Calculated properties

Compound & Space group & lab value & Method & Remark & Formation energy [eV/atom] \\
\hline
hafnium tin platinum selenide HfSnPtSe$_6$ & Cm, #8 & - & HSE06+D3(BJ) & - & -0.78 \\
pyrite-type PtAs$_2$ & - & formation enthalpy -175.7 kJ/mol (powder, 298 K, torsion effusion decomposition pressures) & MS2 & doubtful: it includes the strain energy of another functional's geometry & -0.57 \\
tetragonal Y4FeRuNi2 intermetallic & I4/mmm & - & RPA@PBEsol & doubtful: it includes the strain energy of another functional's geometry & -0.22 \\
titanium niobium silicide TiNb$_2$Si$_2$ & P4/mbm, #127 & - & BLYP & - & -0.55 \\
Sc-Hf-Li compound Sc$_2$HfLi & P4/mmm, #123 & - & PBEsol & - & 0.07 \\
Ta-Ir compound Ta$_8$Ir & I4/mmm, #139 & - & PBEsol & - & -0.19 \\
CdInSbSe & R3m, #160 & - & PET-OMAD-S (machine-learned potential) & - & -0.29 \\
BAl$_3$N$_2$P$_2$ & P3m1, #156 & - & MS0 & - & -0.39 \\